Computed values

CaAlSiH (P3m1, trigonal); DFT-PBE; formation enthalpy: -0.4 eV atom⁻¹
LiV₄O₈ (I4̄m2, tetragonal), no spin; DFT-r2SCAN; ρ: 4.17 g/cm^3; E_coh: 5.77 eV atom⁻¹; electronic DOS g(E_F): 0.753 per eV per atom
LiNbIrGa (F4̄3m, cubic); DFT-r2SCAN; average volume per atom: 14 Å3/atom
Zn2Mn3Si5N10 (Cm); DFT-r2SCAN; maximum magnetic moment on an individual atom: 3.71 Bohr magnetons; magnetization: 0.00 T; E(lowest non-FM order) − E(FM): -279 meV per magnetic atom
CrNbO₄ (chromium orthoniobate) (I4₁md, tetragonal); r2SCAN+U; calculated bandgap energy: 2.3 eV; vs measured: CrNbO4 (alloy, P42/mnm): band gap = 2.39 eV (UV-vis diffuse reflectance)
Sr₂LuNbO₆ double perovskite; DFT-r2SCAN; magnetization M: 0.0 Bohr magnetons per atom
Rb₃CrS₄ (Fmm2, orthorhombic); DFT-r2SCAN; average volume per atom: 31 Å3/atom
Cs₃NiCl₅ (I4/mcm, tetragonal); DFT-PBE; magnetization M: 0.2 Bohr magnetons per atom